{"compound": "orthorhombic CClN", "space_group": "Pmmn", "system": "at 3 GPa", "method": "HSE06+D3", "theoretical Eg^dir [eV]": 7.277}
{"compound": "monoclinic C3IN", "space_group": "P21/m", "system": "at 1.5 GPa", "method": "r²SCAN+rVV10", "theoretical Eg^dir [eV]": 3.298}
{"compound": "tetragonal Cd2CuInS4", "space_group": "I-42m", "method": "HSE", "theoretical Eg^dir [eV]": 1.485}
{"compound": "Ga3AlP2As2", "space_group": "R3m", "system": "+2% biaxial strain in the (11-20) plane", "method": "DD-r²SCANH", "theoretical Eg^dir [eV]": 1.792}
{"compound": "Cs2LiAlCl6", "space_group": "Fm-3m", "system": "at 0.5 GPa", "method": "TASK", "theoretical Eg^dir [eV]": 6.461}
{"compound": "AlBSb2", "space_group": "P-4m2", "method": "r²SCAN", "remark": "doubtful: the gap is so narrow that the bands may be crossed or inverted", "theoretical Eg^dir [eV]": 0.124}
{"compound": "Sn3Pt2S8Se2", "space_group": "P3m1", "system": "-1% uniaxial strain along [11-20]", "method": "HSE06+D3(BJ)", "theoretical Eg^dir [eV]": 2.156, "ΔE vs. the undeformed cell [meV/atom]": 0.952, "σ (uniaxial, tension positive) [GPa]": -1.504}
{"compound": "tetragonal gallium(III) arsenide", "space_group": "P42/mnm", "system": "ε_biax = +3.6% in the (001) plane", "method": "r²SCAN+D4", "theoretical Eg^dir [eV]": 0.526, "observed": "unstrained GaAs (F-43m): band gap 1.4 eV (300 K)"}
{"compound": "antiperovskite Ca3NBi", "space_group": "Pm-3m", "method": "AM05", "theoretical Eg^dir [eV]": 0.306}
{"compound": "rhombohedral ZrGe4SiN8", "space_group": "R3m", "method": "GW (G0W0 from r²SCAN)", "theoretical Eg^dir [eV]": 2.626}
{"compound": "monoclinic Sr2HfSnO6", "space_group": "C2/m", "method": "DD-r²SCANH", "theoretical Eg^dir [eV]": 7.251}
{"compound": "cubic barium yttrium oxide", "space_group": "Fd-3m", "system": "ε_biax = +1.5% in the (110) plane", "method": "HSE", "theoretical Eg^dir [eV]": 5.178}
{"compound": "Zn5S2Se3", "space_group": "Imm2", "system": "+2.4% uniaxial strain along [010], other dimensions held", "method": "HSE", "theoretical Eg^dir [eV]": 2.516, "observed": "ZnS0.4Se0.6 (alloy, F-43m): band gap 2.83 eV (film, optical transmittance)"}
{"compound": "triclinic AsOF", "space_group": "P-1", "system": "at 2 GPa", "method": "HSE06+D3", "theoretical Eg^dir [eV]": 5.098}
{"compound": "monoclinic BaTiAs2O8", "space_group": "C2/m", "method": "DD-r²SCANH", "theoretical Eg^dir [eV]": 5.678}
{"compound": "rhombohedral Ba4N2HCl", "space_group": "R-3m", "method": "HSE", "theoretical Eg^dir [eV]": 2.048, "hole effective mass (harmonic mean over directions) [m_0]": 1.535, "G_Hill [GPa]": 19.95, "VRH Young's modulus [GPa]": 51.06, "elastic modulus C11 [GPa]": 69.41, "elastic modulus C12 [GPa]": 28.39}
{"compound": "triclinic Ag4S3O3", "space_group": "P1", "system": "ε_biax = +1% in the (100) plane", "method": "r²SCANh", "remark": "doubtful", "theoretical Eg^dir [eV]": 0.832}
{"compound": "LiGeP", "space_group": "R3m", "method": "DFT-LDA", "theoretical Eg^dir [eV]": 1.399}
{"compound": "rhombohedral HgIn2Se2", "space_group": "R-3m", "method": "MS2", "theoretical Eg^dir [eV]": 1.267}
{"compound": "GaAl2N3", "space_group": "P63mc", "system": "+1% biaxial strain in the (0001) plane", "method": "HSE", "theoretical Eg^dir [eV]": 4.520, "observed": "GaAl2N3 (alloy, P63mc): band gap 4.87 eV (film, optical transmittance and reflectance)"}
{"compound": "CoBr3", "space_group": "C2/m", "method": "SOGGA11-X", "theoretical Eg^dir [eV]": 4.565}
{"compound": "tetragonal K2MgSiTe4", "space_group": "I-4", "method": "DFT-LDA", "theoretical Eg^dir [eV]": 1.448}
{"compound": "trigonal LiHgSBr", "space_group": "P3m1", "method": "MN12-SX", "theoretical Eg^dir [eV]": 1.254}
{"compound": "orthorhombic Zn3STe2", "space_group": "Imm2", "method": "HSE", "theoretical Eg^dir [eV]": 2.044}